First-principles data

Measurements on BaHf0.5Ti0.5O3 (alloy, amorphous) find an optical gap of 4.6 eV (film, direct allowed transition fit, spectroscopic ellipsometry). Calculations on TiHfBa$_{2}$O$_{6}$ (space group Fm$\bar{3}$m, cubic) with PBE yield a calculated E$_{gap}$ of 2.48 eV. Calculations on NiCoGeSi (space group Pm, monoclinic) (-1% biaxial strain in the (001) plane) with PBE yield a calculated E$_{gap}$ of 0.00 eV. With r2SCAN, we obtain for Sc$_{4}$Te (space group P$\bar{4}$2$_{1}$c, tetragonal) a calculated E$_{gap}$ of 0.00 eV. With PBE0@PBE, we obtain for PbMgS2 (space group R3m) (at 6 GPa) a calculated E$_{gap}$ of 2.21 eV. Calculations on GaLu3O6 (space group R3) with MS2 yield a calculated E$_{gap}$ of 3.93 eV. With HSE06@PBE, we obtain for Zn$_{2}$GeSiN$_{4}$ (space group Pc, monoclinic) (+1% biaxial strain in the (100) plane, other dimensions held) a calculated E$_{gap}$ of 3.76 eV. Calculations on Cd$_{2}$SrAs$_{2}$ (space group P$\bar{3}$m1, trigonal) (on the lattice of SrCu2As2) with PBEsol (remark: doubtful: the gap is so narrow that the bands may be crossed or inverted) yield a calculated E$_{gap}$ of 0.13 eV. When NaSbS2 (C2/c) is measured, the optical gap is 1.73 eV (at room temperature, by diffuse reflectance, on a powder). Calculations on NaSbS2 (space group R-3m) with mBJ yield a calculated E$_{gap}$ of 1.65 eV. With PBE, we obtain for hexagonal NiMg$_{2}$ (space group P6$_{2}$22, hexagonal) (-1.2% biaxial strain in the (11-20) plane) a calculated E$_{gap}$ of 0.00 eV. With LDA, we obtain for SnZnSeTe (space group P$\bar{6}$m2, hexagonal) (remark: doubtful: the gap is so narrow that the bands may be crossed or inverted) a calculated E$_{gap}$ of 0.13 eV. Calculations on Al$_{2}$Mg$_{3}$N$_{4}$ (space group C2/c, monoclinic) (+2.4% uniaxial strain along [100]) with PBEsol yield a calculated E$_{gap}$ of 2.73 eV. Calculations on PbGeCO (space group P3m1, trigonal) (on the lattice of PbSnCO) with HSEsol yield a calculated E$_{gap}$ of 0.74 eV. With GW (G0W0@PBEsol), we obtain for In2ScAlN4 (space group Cm) (+2% uniaxial strain along [100]) a calculated E$_{gap}$ of 2.00 eV. Calculations on cubic SrF2 (space group Fm-3m) (+1% biaxial strain in the (110) plane) with GW (G0W0@PBE) yield a calculated E$_{gap}$ of 10.12 eV. With r2SCAN0, we obtain for InGa$_{5}$As$_{6}$ (space group P3m1, trigonal) a calculated E$_{gap}$ of 1.78 eV. Calculations on TiGeO$_{4}$ (space group Cmmm, orthorhombic) with SCAN yield a calculated E$_{gap}$ of 1.69 eV. Calculations on CuCoBa$_{2}$O$_{6}$ (space group P$\bar{3}$m1, trigonal) (-1.5% uniaxial strain along [0001]) with PBEsol yield a calculated E$_{gap}$ of 0.00 eV. In experiments on Si0.5Ge0.5 (alloy, amorphous), the optical gap is 1.45 eV (film, hydrogenated a-Si,Ge:H, about 50 at.% Ge, glow discharge, Tauc plot). Calculations on ordered Si$_{0.5}$Ge$_{0.5}$ (space group Pmma, orthorhombic) (+1.2% biaxial strain in the (100) plane) with GFN1-xTB (tight binding) yield a calculated E$_{gap}$ of 0.00 eV. With r2SCAN+rVV10, we obtain for PbHfSi$_{4}$N$_{8}$ (space group Pm, monoclinic) (on the lattice of HfGeSi4N8) a calculated E$_{gap}$ of 1.59 eV. With BLYP, we obtain for Ni$_{9}$Fe$_{2}$Mn (space group Cmmm, orthorhombic) (+0.8% biaxial strain in the (001) plane) a calculated E$_{gap}$ of 0.00 eV. In experiments on TiSe2 (1T, normal state (1x1x1), P-3m1) at ambient pressure, the band gap is 0.08 eV (300 K, ARPES). Calculations on 1T-TiSe2 (space group P-3m1) (at 0.5 GPa) with PBE+D3(BJ) yield a calculated E$_{gap}$ of 0.00 eV. With LDA, we obtain for a two-dimensional (2D) nanosheet of NiOCl (on the lattice of CrOCl) a calculated E$_{gap}$ of 0.00 eV. Calculations on ordered Ge$_{0.5}$Si$_{2.5}$N$_{4}$ (space group R$\bar{3}$m, rhombohedral) (at 6 GPa) with HSE06@PBE yield a calculated E$_{gap}$ of 3.81 eV. Experimentally, unstrained SiO2 (quartz, P3121) has a band gap of 9.0 eV (approximate). Calculations on α-quartz SiO$_{2}$ (space group P3$_{2}$21, trigonal) (+1.2% uniaxial strain along [0001]) with r2SCAN+D3(BJ) yield a calculated E$_{gap}$ of 6.52 eV. Calculations on ZrHfGe$_{2}$O$_{8}$ (space group P2, monoclinic) (-1% biaxial strain in the (100) plane) with HSE06@PBE yield a calculated E$_{gap}$ of 5.48 eV. Calculations on Sn2WSiO8 (space group R3m) with GLLB-SC yield a calculated E$_{gap}$ of 3.46 eV. With PBE, we obtain for PbCsI$_{2}$Br (space group Pmmm, orthorhombic) (started as P21/m) a calculated E$_{gap}$ of 2.16 eV. With LDA, we obtain for a sheet of GeSb2Te4 a calculated E$_{gap}$ of 0.35 eV. Calculations on GaAlCo$_{2}$Ag$_{2}$O$_{6}$ (space group Pmm2, orthorhombic) (no spin) with HSEsol yield a calculated E$_{gap}$ of 0.00 eV. With GW (G0W0@PBE), we obtain for RbNaH2O2 (space group Pm) (+3% biaxial strain in the (001) plane, other dimensions held) a calculated E$_{gap}$ of 5.21 eV. Experimentally, unstrained Sb2S3 (orthorhombic, Pnma) has a band gap of 1.7 eV (300 K). With PBE0@PBE, we obtain for Sb$_{2}$S$_{3}$ (space group C2/m, monoclinic) (-1.5% biaxial strain in the (001) plane) a calculated E$_{gap}$ of 2.00 eV. In experiments on CuSrO2 (Cmcm), the band gap is 1.42 eV (single crystal, 300 K, polarized absorption). Calculations on CuSrO$_{2}$ (space group Cmcm, orthorhombic) with PBEsol+D3(BJ) yield a calculated E$_{gap}$ of 0.00 eV.